Simulation summary

HSE06 hybrid DFT gives MgTa2O6 in C2/m a calculated smallest valence-to-conduction band gap at the same k-point of 6.188 eV. Experiment gives MgTa2O6 (P42/mnm) an optical gap of 4.28 eV (at an unstated temperature, from the absorption edge in transmission, on a single crystal). DFT-LDA gives Li3CoO4 in Cmmm (remark: not the ground state) a magnetization M of 0.2 μ_B/atom. r2SCAN meta-GGA gives HfPd5 in Cmmm a crystallographic density Dx of 12.64 g/cm^3, a mean nearest-neighbour distance of 2.774 Å, an a-axis lattice constant of 3.996 Å, a cell length b of 11.70 Å, a length of lattice vector c of 3.992 Å and a mean Hf-site bond distance (CN = 12) of 2.793 Å. DFT-LDA predicts that LaY5Sc2O12 in P1 has an electron band mass of 0.57 mₑ.